r²SCAN predicts that Rh2AlGe [P4/mmm] has a magnetization M of 0.00 μB per atom.
Measurements on Cu2CdGeSe4 (I-42m) find a band gap of 1.2 eV (tetragonal stannite, single crystal, 300 K, optical absorption). HSE predicts that tetragonal Cu2CdGeSe4 has a theoretical VBM–CBM gap of 0.93 eV.
r²SCAN predicts that the (010) surface of Ba6ScAl4IrO15 [Pc] has a VBM depth below vacuum of 4.43 eV.
r²SCAN predicts that Ir2B3 [P63/mmc] has a magnetization M of 0.00 μB per atom.
r²SCAN gives Hf3Zn3N [Fd-3m] a volumetric mass density of 11.63 g cm⁻³, a formation energy ΔE_cp relative to the most competing phases of -33 meV per atom, a cohesive energy (E_coh) of 4.84 eV/atom and an electronic DOS g(E_F) of 0.46 per eV per atom.
the study of a defect (r²SCAN+rVV10, against HSE06's band edges) predicts that a hydrogen interstitial defect in HgBe2Te3 [I-4m2] has a ΔH_f of the defect at E_F = E_VBM + E_g/2 in its most favorable growth limit of 1.39 eV.
r²SCAN predicts that Sr2GeO4 [Fd-3m] has a bulk modulus B of 120 GPa.
GW (G0W0 from r²SCAN) gives NaBC [P-6m2] a theoretical VBM–CBM gap of 1.29 eV.
r²SCAN gives Nd24C2O35 [P-1] a bulk modulus B of 128 GPa.
r²SCAN+rVV10 gives Y2CdSe4 [Cmc2_1] a volume of 25.3 Å³ per atom.
r²SCAN gives ScHfRe3Al [P6_3mc] an E_f of -0.50 eV/atom.
r²SCAN gives DyCoSn [Pnma] an elastic shear modulus of 50 GPa and a Young modulus of 124 GPa.
r²SCAN predicts that Ir3Si4 [Pnma] has a volume of 14.6 Å³ per atom.
r²SCAN+rVV10 gives Li4Zn2InSbS8 [P222] a theoretical VBM–CBM gap of 1.97 eV.
an estimate of Ce³⁺'s light (r²SCAN+U ΔSCF and a learned potential's force constants) gives CaGeN2 [R-3m] an estimated Ce³⁺ Stokes shift of 0.26 eV and a predicted full width at half maximum of each of the two Ce³⁺ emission sub-bands at room temperature of 224 meV.
r²SCAN+rVV10 gives the RbBa2PCl2 (01-12) surface [P-3m1] an ionisation energy I at the semilocal level of 3.06 eV and a semilocal electron affinity χ = E_vac − E_C of 1.46 eV.
PET-MAD corrected by r²SCAN, by classical dynamics gives Na2Ta2WS6 [Cmc2_1] (element: Na, temperature: 600, vacancies: 2) (remark: from a line fitted to a curved Arrhenius plot) an E_a for Na diffusion (2% Na-site vacancies, DFT-corrected MLIP-MD) of 0.16 eV.
Measurements on NiB (Cmcm) find a volume of 8.02 Å³/atom (diffraction). r²SCAN predicts that NiB [I4_1/amd] has a volume of 7.9 Å³ per atom.
r²SCAN+rVV10 predicts that CsScSeS [R3m] has a magnetization M of 0.00 μB per atom.
In the lab, CdTe (F-43m) shows a volume of 34.01 Å³/atom (diffraction). r²SCAN+rVV10 gives CdTe [P4_2/mnm] a volume of 36.4 Å³ per atom.
Experimentally, PbHfO3 (Pbam) has a bulk modulus of 142 GPa (orthorhombic perovskite). r²SCAN predicts that PbHfO3 [Pbam] has a bulk modulus B of 135 GPa.
Measurements on ZnC2O4 (P21/c) find a formation enthalpy of -984.7 kJ/mol (powder). r²SCAN predicts that beta-ZnC2O4 has an E_f of -1.34 eV/atom.
r²SCAN predicts that TaRh6Ga5 [Cmmm] has a volume of 14.0 Å³ per atom.
r²SCAN+rVV10 predicts that Rb2Sr3Cl8 [C2/m] has a magnetization M of 0.00 μB per atom.